First-principles data

According to HSE, Ag2Bi2ZrO4Se2 (space group I4/mmm) has a theoretical bandgap of 1.37 eV.
At the optPBE-vdW level, Pb3Sn2SeTe4 (space group I4/mmm) (remark: doubtful: the gap is so narrow that the bands may be crossed or inverted) shows a theoretical bandgap of 0.13 eV.
At the HISS level, a (010) slab of PdAgS₄ (space group No. 13) (11.6 Å thick film) shows a theoretical bandgap of 0.00 eV.
According to HSE12s+SOC, a (101̄0) slab of La₂Sc (space group No. 155) (5.3 Å thick film) has a theoretical bandgap of 0.00 eV.
According to r²SCAN, BeZnGe₂As₄ (space group No. 5) has a theoretical bandgap of 0.93 eV.
According to GW (G0W0 from r2SCAN), ordered Mg₀.₅Zn₀.₅WN₂ (space group No. 44) has a theoretical bandgap of 1.05 eV.
At the HSE12s level, Ta₂VO₆ (space group No. 162) shows a theoretical bandgap of 2.39 eV.
According to HISS, a sheet of Al2S2Se (space group C2/m) (4 layers) has a theoretical bandgap of 3.40 eV.
According to HSE, the (11-20) surface of Cd5S3Te2 (space group R3m) (6.4 Å film) has a theoretical bandgap of 2.35 eV. Experiment gives CdS0.6Te0.4 (alloy) an optical gap of 1.54 eV (film, direct allowed transition, Tauc plot).
According to r2SCAN+rVV10, a (110) slab of Hf₂ZrNi (space group No. 123) (4.5 Å thick film) has a theoretical bandgap of 0.00 eV.
According to HSE06+D3, a 2D sheet of LuSbI₆ (space group No. 5) (3-layer) has a theoretical bandgap of 3.27 eV.
At the r²SCAN level, Cs₂AuMnBr₆ (space group No. 139) shows a theoretical bandgap of 0.37 eV.
At the GGA-PBEsol level, ordered Sc₀.₂In₀.₄Ga₀.₄N (space group No. 8) shows a theoretical bandgap of 1.10 eV.
According to v2-sregTM, Ru2Pt3 (space group R-3m) has a theoretical bandgap of 0.00 eV.
According to r²SCAN, the (11-20) surface of Sc3Sb2S (space group P-3m1) (5.9 Å film) has a theoretical bandgap of 0.00 eV.
At the GW (G0W0 from r2SCAN) level, IrP₂ (space group No. 14) shows a theoretical bandgap of 1.32 eV. Experiment gives IrP2 (P21/c) an optical gap of 1.0 eV (arsenopyrite, powder, 295 K, approximate, diffuse reflectance).
According to HSE06+D3, Bi₄Sb₂Se₉ (space group No. 2) has a theoretical bandgap of 0.72 eV.
At the GGA-PBEsol level, a (110) slab of RuPtNi₂Al₄ (space group No. 99) (8.5 Å thick film) shows a theoretical bandgap of 0.00 eV.
According to HSE, a (110) slab of Ti₂Pd₃ (space group No. 63) (8.9 Å thick film) has a theoretical bandgap of 0.00 eV.
At the HSE level, a (010) slab of Pb₄SnS₄Se (space group No. 44) (11.8 Å thick film) shows a theoretical bandgap of 1.69 eV.
According to r²SCAN, a (101̄0) slab of Ni₂Cu₇ (space group No. 162) (11.2 Å thick film) has a theoretical bandgap of 0.00 eV.
At the r²SCAN level, ordered Hg₀.₂₅Mg₀.₆₂₅Cd₀.₁₂₅Te (space group No. 6) shows a theoretical bandgap of 1.01 eV.
At the HSE level, the (100) surface of Co3Ni (space group Pmmn) (6.0 Å film) shows a theoretical bandgap of 0.00 eV.
At the HISS level, a (001) slab of inverse perovskite Ba₃GeO (space group No. 62) (7.4 Å thick film) shows a theoretical bandgap of 0.34 eV. When bulk Ba3GeO (orthorhombic inverse perovskite, Pnma) is measured, the band gap is 0.58 eV (ceramic, 300 K, diffuse reflectance).
According to MGGAC, BaAu₂SnSb (space group No. 119) has a theoretical bandgap of 0.00 eV.
According to GGA-PBEsol, Hf₃AlC (space group No. 63) has a theoretical bandgap of 0.00 eV.
According to HSE, Ga₂InP₂As (space group No. 25) has a theoretical bandgap of 1.55 eV.
According to HSE, a (110) slab of SnGe₂Se₂Te (space group No. 36) (5.7 Å thick film) has a theoretical bandgap of 1.35 eV.
At the HSE12s level, TiTaW (space group No. 156) shows a theoretical bandgap of 0.00 eV.
At the HSE03+SOC level, a (112̄0) slab of BaPdGe₂ (space group No. 166) (4.3 Å thick film) shows a theoretical bandgap of 0.00 eV.
According to HSE, LaY2Cu (space group P4/mmm) has a theoretical bandgap of 0.00 eV.
According to HSEsol, Sn₃O₄ (space group No. 14) has a theoretical bandgap of 2.50 eV. As measured, Sn3O4 (P21/c) has a band gap of 2.46 eV (powder, nanostructure, UV-vis diffuse reflectance).